Calculated properties

With WC, we obtain for Cd2HgSeTe2 (space group I-4m2) a ΔH_f of -0.35 eV/atom.
With DFT (PBE), we obtain for HfTi3Si2Ge2 (space group Pm) a ΔH_f of -0.68 eV/atom.
With DFT (PBE), we obtain for LaScAl2O6 (space group P21/c) a ΔH_f of -3.06 eV/atom.
When MnTe (P63/mmc) is measured, the formation enthalpy is -26.6 kcal/mol (298 K, calorimetry). Calculations on MnTe (space group Cmcm) with DFT (PBEsol) yield a ΔH_f of -0.04 eV/atom.
With PBEsol+D3, we obtain for Mg₄TeO₇ (space group F4̄3m) (remark: doubtful: it includes the strain energy of another functional's geometry) a ΔH_f of -2.10 eV/atom.
Calculations on RuNi₅Cu₂Al₈ (space group Cmmm) with PET-OMat-S (machine-learned potential) yield a ΔH_f of -0.56 eV/atom.
With DFT (PBE), we obtain for Pb₂AuTaO₆ (space group Fm3̄m) a ΔH_f of -1.29 eV/atom.
As measured, Si2N2O (Cmc21) has a formation enthalpy of -888 kJ/mol (powder, 298.15 K, Knudsen-cell mass spectrometry). With RPBE, we obtain for sinoite (Si₂N₂O) a ΔH_f of -1.49 eV/atom.